DFT results

moschelite (HgI) [I4/mmm, tetragonal], [100] axis strained uniaxially by +0.75%
functional: LDA
mean electron mass: 0.15 m_e

BiRuO3 [P4mm]
functional: rev-vdW-DF2
volume: 12.8 Å³/atom

ordered WS$_{0.25}$Se$_{1.75}$ [P3m1, trigonal]
functional: PBE+D3(BJ)
energy of formation: -0.60 eV/atom

rock-salt AlAs [Fm-3m]
functional: PW91
volume: 18.9 Å³/atom
observed: AlAs (F-43m): volume = 22.67 Å³/atom (diffraction)

fluorite-type CrH$_2$
functional: LDA
remark: not the ground state; doubtful
net moment: 0.00 μB/atom

As5 Nb6 P1 [C2, monoclinic], +1% biaxial strain parallel to (001)
functional: GGA-PBEsol
energy relative to the unstrained cell: 3.969 meV/atom
mean in-plane stress, positive in tension: 3.948 GPa

Hg2 Pb1 Te4 Zn1 [Amm2, orthorhombic]
functional: GGA-PBE
remark: doubtful: it includes the strain energy of another functional's geometry
energy of formation: -0.19 eV/atom

Cl1 Y1 [R$\bar{3}$m, rhombohedral], lattice fixed to that of ZrCl
functional: PBE+D3(BJ)
mean distance to the nearest neighbour: 2.670 Å
mean distance from the Y site to its 3 nearest neighbours: 2.670 Å

wurtzite CdTe
functional: PET-OMat-S (machine-learned potential)
lowest optical phonon at the zone centre (negative if imaginary): 28.05 cm⁻¹

Co1 Rh1 [P3m1, trigonal]
functional: SevenNet-l3i5 (machine-learned potential)
energy of formation: 0.06 eV/atom

LaYAl2O6 [I-42m]
functional: PBE0@PBE
calculated smallest direct gap: 6.174 eV

fluorite-type TbH$_2$, -0.75% biaxial strain parallel to (111)
functional: GGA-PBEsol
remark: not the ground state
volume: 11.4 Å³/atom
observed: unstrained TbH2 (Fm-3m): volume = 12.03 Å³/atom (diffraction)

Ga2AlAs2Bi [I-4m2], on the lattice of Ga2AlAs2Sb
functional: HSE
calculated smallest direct gap: 0.292 eV

P1 Si1, 2D form, lattice fixed to that of GeP
functional: PBE0@PBE
electron affinity: 3.41 eV

FePtGeSi [P21]
functional: r²SCAN+rVV10
remark: doubtful
calculated band gap: 0.00 eV

Br1 N1 Ni2 [P$\bar{4}$m2, tetragonal]
functional: GGA-PBE
remark: doubtful: it includes the strain energy of another functional's geometry
energy of formation: 0.23 eV/atom